Simulation summary

| Crystal | Symmetry | Case | experimental value | Theory | Remark | Result |
|---|---|---|---|---|---|---|
| NbLaBa2O6 | No. 12 | Cd_{Nb}, substituted fraction x = 1/4 | - | r²SCAN+rVV10 | - | substitution energy 11.42 eV |
| wurtzite magnesium telluride | - | Be_{Mg}, Be doping level: 4.17% | - | hybrid DFT (HSE06) | - | lattice constant a 4.546 Å; lattice constant c 7.403 Å; mean distance from the doped site to its 4 nearest neighbours 2.502 Å; change in volume per atom -1.654 % |
| InTi3 | No. 223 | Ti_{In}[0], supercell size: 32 atoms | - | TM | - | density of states within about 0.4 eV of the Fermi level 1.410 states/eV per atom |
| SnCdRbCsTe4 | No. 23 | - | - | optB86b-vdW | doubtful: it includes the strain energy of another functional's geometry | energy of mixing from Rb2CdSnTe4 and Cs2CdSnTe4 in the I-42m structure 3.489 meV/atom |
| Ti2Zr2Hf3N7 | No. 12 | - | - | hybrid DFT (HSE06) | doubtful: it includes the strain energy of another functional's geometry | formation energy -1.77 eV per atom |
| ScTaO4 | P2/m | - | - | HSE06+D3(BJ) | - | calculated band gap 5.01 eV |
| Al5CuPtCo | - | (110) surface slab, ~8 Å thick, outermost Al replaced by Ni | - | DFT (PBEsol) | - | density of states within about 0.2 eV of the Fermi level 0.690 states/eV per atom; spin polarisation near the Fermi level -31.13 %; largest spin moment on one atom 1.436 μB |
| MnNaRb2F6 | No. 139 | - | - | DD-RSH-CAM | doubtful | calculated widest gap near the Fermi level 8.700 eV |
| anti-ReO3 tricopper nitride | - | As_{Cu}, substituted fraction x = 1/24 | - | hybrid DFT (HSE06) | - | calculated gap between filled and empty levels 0.000 eV |
| Ag2BaGeS4 | No. 23 | Ag_{Ba}[0], relative to the pure elements, supercell of 32 atoms | - | hybrid DFT (HSE06) | doubtful: it includes the strain energy of another functional's geometry | formation energy 5.88 eV |
| Ru2TaTi | No. 65 | V_{Ta}[0] (next to 8 Ru, 4 Ta and 2 Ti), supercell size: 24 atoms | - | DFT (r2SCAN) | - | density of states within about 0.4 eV of the Fermi level 0.394 states/eV per atom |
| Sc6Y2SbAs7 | No. 44 | - | - | SevenNet-l3i5 (machine-learned potential) | - | transverse speed of sound in a polycrystal 2.720 km/s; elastic Debye temperature 320.4 K |
| thallium(I) hexafluoroantimonate (TlSbF6) | No. 12 | - | - | DFT (PBEsol) | - | formation energy -2.24 eV per atom |
| Ga2In6TeSe7 | - | Hg_{In} (site 3 of 6) in a sheet, substituted fraction x = 1/12 | - | r²SCAN+D3(BJ) | - | ionization energy 5.90 eV |
| Ba3Si2As4 | C2/c | - | - | DFT (LDA) | doubtful: it includes the strain energy of another functional's geometry | formation energy -0.90 eV per atom |
| ZrZnInAl | Pmmm | - | - | BEEF-vdW | - | density of states within about 0.4 eV of the Fermi level 0.286 states/eV per atom |
| 2H-TaS2 | P63/mmc | Pb substituting for Ta, 1 in 8 | - | HSE06+D3(BJ) | doubtful: the cells may differ in a second way, such as a distortion that only some of them made, so their differences needn't come from the stated change | density of states within about 0.4 eV of the Fermi level 0.380 states/eV per atom |
| V3C | No. 59 | - | - | PET-OMat-S (machine-learned potential) | - | formation energy -0.33 eV per atom |
| caesium sodium bismuth chloride (Cs2NaBiCl6) | No. 225 | V_{Cs}[0], supercell size: 30 atoms | undoped Cs2NaBiCl6 (Fm-3m): optical gap 3.42 eV (UV-vis absorption) | r²SCANh | - | calculated widest gap near the Fermi level 4.320 eV; calculated gap between filled and empty levels 0.000 eV; net spin moment of the cell 1 μB; largest spin moment on one atom 0.074 μB |
| Pb5S2I6 | C2/m | sheet, 2 layers | - | rVV10 | - | cleavage energy 0.46 J/m² |
| HfTi2VSi8 | P1 | neutral Si vacancy (next to 2 Hf, 2 Si and 4 Ti), 36-atom cell | - | hybrid DFT (HSE06) | - | density of states within about 0.4 eV of the Fermi level 0.252 states/eV per atom |
| NbTi3ZrN5 | No. 160 | - | - | DFT (r2SCAN) | - | density of states within about 0.4 eV of the Fermi level 0.405 states/eV per atom |
| Pd2V3 | No. 139 | C_{i}[0], supercell size: 25 atoms | - | DFT (r2SCAN) | - | largest shift of a host atom 0.413 Å |
| Pd4BaB | No. 62 | Pd_{i}[0], supercell size: 24 atoms | - | MGGAC | - | density of states within about 0.4 eV of the Fermi level 0.283 states/eV per atom |
| PbHgEu | No. 186 | - | - | DFT (r2SCAN) | - | largest spin moment on one atom 6.560 μB |
| CrZnScO4 | No. 74 | V_{Sc}[0], relative to the pure elements, supercell of 28 atoms | - | DFT (r2SCAN) | doubtful | formation energy 10.34 eV |
| NiZrHf2 | No. 123 | - | - | DFT (PBEsol) | - | lowest optical phonon at the zone centre (negative if imaginary) 81.44 cm⁻¹ |
| La2Ir4GeAs3 | P-4m2 | neutral Ge-on-As antisite (5-fold site), 30-atom cell, from the pure elements | - | DFT (PBEsol) | - | formation energy -0.11 eV |
| Rh5Ir3 | No. 25 | V_{Ir}[0] (site 1 of 2), 32-atom supercell, Rh-rich conditions | - | BLYP | doubtful: it includes the strain energy of another functional's geometry | formation energy 0.74 eV |
| LuY15As2P6Te8 | No. 8 | - | - | r²SCAN+SOC | - | density of states within about 0.4 eV of the Fermi level 0.346 states/eV per atom |
| In5AgMg4 | No. 123 | (110) face, 6.8 Å thick layer | - | hybrid DFT (HSE06) | doubtful: it includes the strain energy of another functional's geometry | surface energy 0.63 J/m² |
| TiLiNO | No. 59 | Li_{Ti}[0], supercell size: 32 atoms | - | MGGAC | doubtful: the moment doesn't fit the electron count, so bands are partly filled on this k-mesh | net spin moment of the cell 1.919 μB; largest spin moment on one atom 0.389 μB |